formula  symmetry  system  experiment  method  result
B33 ZrNi  Cmcm  -  Debye temperature 270 K (CrB type)  BEEF-vdW  longitudinal elastic wave velocity 5.01 km/s; transverse sound speed cT 2.20 km/s; Debye temperature TD 282 K
LuNi2B2C  I4/mmm  -  -  DFT (r2SCAN)  formation energy from the elements -0.6 eV atom⁻¹
alpha-CuGaO2  -  -  a = 2.977, c = 17.171 Å (delafossite)  DFT (PBE)  a 3.017 Å; lattice parameter c 17.310 Å
Bi2ZnB2O7  Pba2  -  volume 12.13 Å³/atom (293 K, diffraction)  BLYP  atomic volume 13 Å³/atom
cubic RbBH4  F-43m  -  -  PBE0  elastic stiffness coefficient c33 28.6 GPa; elastic stiffness coefficient c44 5.6 GPa; elastic stiffness coefficient c66 5.6 GPa
Mn3Sn  P6_3/mmc  -  volume 15.77 Å³/atom (diffraction)  LAK  atomic volume 18 Å³/atom
Heusler Ni2NbGa  Fm-3m  -  -  hybrid DFT (HSE06)  atomic volume 13 Å³/atom
ZnSe  -  geometry: r2SCAN  band gap 2.7 eV (p-type)  an optimally tuned hybrid with spin-orbit coupling  calculated smallest direct gap 2.83 eV